Calculated properties

CuAu-ordered In0.5Al0.5As (P-4m2) by Boltzmann equation in the hybrid HSE06 → ratio of coherences' conductivity κC to total lattice thermal conductivity at 300 K (Boltzmann equation, HSE06) 0.16 %, anisotropy factor κ_lat(max)/κ_lat(min) at T = 300 K from the BTE with the HSE06 hybrid functional 1.35, lattice thermal conductivity along the least conductive direction at 300 K (BTE, HSE06) 21.18 W/mK, average phonon broadening relative to mode frequency at 300 K from the BTE with the HSE06 hybrid functional 0.43 %, orientationally averaged κph at T = 300 K from the BTE with HSE06 force constants 26.12 W/mK, average lattice thermal conductivity at 300 K for a grain size of 20 nm (HSE06) 4.51 W/mK
cubic Pa2Co6B (Fm-3m) by DFT-r2SCAN → density 12.16 g/cm3, energy relative to competing phases 15 meV/atom, crystal binding energy relative to isolated atoms 5.52 eV/atom, DOS(EF) 0.56 per eV per atom
orthorhombic Ru5Si3(041) slab (Pbam) by DFT-r2SCAN → surface energy 2.2 J/m2
double perovskite Sr2NiUO6 by r2SCAN+U → shear modulus 53 GPa, Young modulus 140 GPa
orthorhombic Cu2GeTe2Se (Cmc2_1), temperature: 300, mass of: Ge, mass: 28.1 by Boltzmann equation in r2SCAN, with Ge's mass set to 28.1 (remark: without scattering by electrons) → phonon thermal conductivity along the b axis at T = 300 K from r²SCAN Boltzmann transport calculations with the mass of one atomic species modified 4.58 W/mK, c-axis lattice thermal conductivity at 300 K from the Boltzmann transport equation in r2SCAN with the atomic mass of one element altered 4.44 W/mK
monoclinic CuHgMn2O6 (C2/m) by r2SCANh → calculated Eg (direct) 2.33 eV, calculated Eg (with SOC) 1.98 eV, density 5.47 g/cm3, energy relative to competing phases 32 meV/atom
rhombohedral RhTi3S6 (R-3) by Meep, on r2SCAN → wire-grid extinction ratio (ER) at λ = 193 nm 19.6 dB, transmission of the wire grid at 193 nm 28 %
cubic Sc3ZrN4 (Pm-3m), spin-orbit: if heavy by DFT-r2SCAN → logarithmic average phonon frequency ω_log in r2SCAN, including any spin-orbit correction 46.7 meV, λep⟨(ħω)²⟩ in r²SCAN, including any correction for spin–orbit coupling 764 meV²
NiAs-type IrSb(11-20) slab by DFT-r2SCAN → surface energy 1.2 J/m2
Ba3Fe2O6 (I4/mmm) by Meep, on r2SCAN with the gap of HSE06 → wire-grid extinction ratio (ER) at λ = 248 nm 18.8 dB, transmission of the wire grid at 248 nm 47 %
monoclinic NdSb3Te6(10-2) slab (P2_1/m) by r2SCAN+rVV10 → surface energy 0.3 J/m2
rhombohedral ZnAl10O16 (R3m) by DFT-HSE06 → formation energy per atom -3.0 eV/atom
SmCrO4 (I41/amd) by r2SCAN, with independent particles → optical constant k of the film at 248 nm 0.74, refractive index n of the film at 248 nm 2.62
MgZn2Te3 (Cc) by MPB, on r2SCAN+rVV10 with the gap of HSE06 → minimum pitch between two waveguides at 1310 nm 1311 nm
tetragonal Ag2BeGeS4 (I-4) by DFT-HSE06 → calculated Eg (direct) 2.69 eV
orthorhombic Sb3AsS6 (Pmc2_1) by r2SCAN+rVV10 with independent particles and HSE06's gap, at long wavelengths → long-wavelength birefringence in the independent-particle approximation 0.667, independent-particle refractive index in the long-wavelength limit 3.41
rhombohedral Mg2GaSbO6 (R3) by DFT-r2SCAN → r2SCAN electronic dielectric constant 3.45
chalcopyrite CuGaSe2 by DFT-r2SCAN → average volume per atom 22 Å3/atom [experimental value: volume = 21.76 Å³/atom (293 K, diffraction)]
tetragonal LaAgOTe (P4/nmm) by DFT-r2SCAN → a-axis lattice thermal conductivity at 300 K (r2SCAN, phonon BTE) 1.72 W/mK, b-axis lattice thermal conductivity at 300 K from the Boltzmann transport equation with r2SCAN 1.72 W/mK, c-axis lattice thermal conductivity at 300 K from the Boltzmann transport equation with r2SCAN 0.67 W/mK, phonon mean free path at which the normalized cumulative κL reaches 0.5 (BTE with r2SCAN, T = 300 K) 3.2 nm, lattice contribution to the thermal conductivity at 300 K (directional average, single isotope per element, r2SCAN + BTE) 1.37 W/mK, proportion of the scattering of heat-conducting phonons due to four-phonon processes at 300 K with the r²SCAN meta-GGA 13.49 %
cubic BaSnO3 (Pm-3m) by r2SCAN+rVV10 → formation energy per atom -2.6 eV/atom
Mg2MnTiO5 (Ima2) by r2SCAN+U, with HSE06's ε∞ → highest Γ-point phonon frequency including LO–TO splitting 804 cm⁻¹, largest principal refractive index 1.99
monoclinic Ti2Cr2C3 (C2/m), non-spin-polarized by DFT-r2SCAN → formation energy per atom -0.5 eV/atom
orthorhombic Sc4GeTe3 (Cmmm) by DFT-PBEsol → K0 72 GPa
CdP2 (Pna21), (100) surface by r2SCAN+rVV10 → surface energy 0.6 J/m2